Simulation summary

BiSc2O4Br (space group P4/mmm, no. 123) was studied in GGA-PBEsol, where its average volume per atom equals 18.0 Å³/atom.

Cd2AsCl (space group R3m, no. 160) was studied in optB88-vdW, where its average volume per atom equals 29.0 Å³/atom.

tungsten titanium oxide (WTiO4) (space group I-4m2, no. 119) (at 10 GPa) was studied in MACE-MPA-0 (machine-learned potential) (remark: doubtful: it relaxed to a cell whose proportions differ from the given one's by over 8%), where its average volume per atom equals 11.8 Å³/atom.

Within PET-OMAD-S (machine-learned potential), ordered Cd0.5Zn0.5Se (space group P3m1, no. 156) is found to have a Hill-averaged shear modulus GH of 19.70 GPa, an E_VRH of 52.83 GPa, a single-crystal elastic constant C11 of 80.06 GPa, a single-crystal elastic constant C12 of 43.54 GPa, a single-crystal elastic constant C13 of 37.78 GPa and a single-crystal elastic constant C33 of 100.9 GPa.

copper indium aluminum oxide (Cu2InAlO4) (space group P-3m1, no. 164) was studied in GGA-PBEsol, where its min. optical phonon freq. at Γ (imag. as negative) equals 45.47 cm^-1.

Within GGA-PBEsol, VTa2CN2 (space group Pm, no. 6) is found to have an average volume per atom of 10.7 Å³/atom.

Within SevenNet-0 (machine-learned potential), Ba2OTe (space group P3m1) (at 3 GPa) (remark: without LO-TO splitting) is found to have a highest optical phonon frequency at Γ of 326 cm^-1.

Within r²SCAN, RbBiO3 (space group Pm-3m) is found to have an average volume per atom of 15.5 Å³/atom.

A 2D sheet of hafnium tin sulfide (HfSnS4) (+4.5% uniaxial strain along a shortest lattice vector, other dimensions held) was studied in PET-MAD-S 1.6 (machine-learned potential), where its E(ε) − E(0) equals 17.64 meV/atom and its 2D uniaxial stress σ (positive in tension) equals 3.103 N/m.

Within r²SCAN, HfZr3Se8 (space group P1) is found to have an E_form of -1.46 eV atom⁻¹.

ReMo3S4Te4 (space group Pm, no. 6) (+0.8% biaxial strain in the (001) plane) was studied in r²SCAN+D3(BJ), where its d_max from Re to its first coordination shell equals 2.889 Å and its out-of-plane strain normal to (001) equals -0.712 %.

ordered Hf0.5Ti0.5N (space group P-3m1, no. 164) was studied in AM05, where its density of states at the Fermi energy equals 0.421 states/eV per atom and its avg. Fermi velocity vF equals 4.064 10⁵ m/s.

Within GGA-PBE, NbCoPb intermetallic (space group F-43m, no. 216) (+4.5% biaxial strain in the (110) plane, other dimensions held) is found to have a min. optical phonon freq. at Γ (imag. as negative) of 133.7 cm^-1.

Within SevenNet-0 (machine-learned potential), KFeSe2 (space group C2/c) (-1.5% biaxial strain in the (001) plane) is found to have an E(ε) − E(0) of 1.004 meV/atom and a half-trace of the in-plane stress tensor (compression negative) of -0.377 GPa.

In the lab, BN (hexagonal (layered), P63/mmc) shows a smallest direct gap of 6.42 eV (film, 300 K, photocurrent excitation spectroscopy). BN (space group P-6m2) was studied in HSE06@PBE, where its computed smallest direct gap equals 5.801 eV.

Within GFN1-xTB (tight binding), B4AsN3 (space group P-43m, no. 215) (remark: without LO-TO splitting) is found to have a highest optical phonon frequency at Γ of 1086 cm^-1.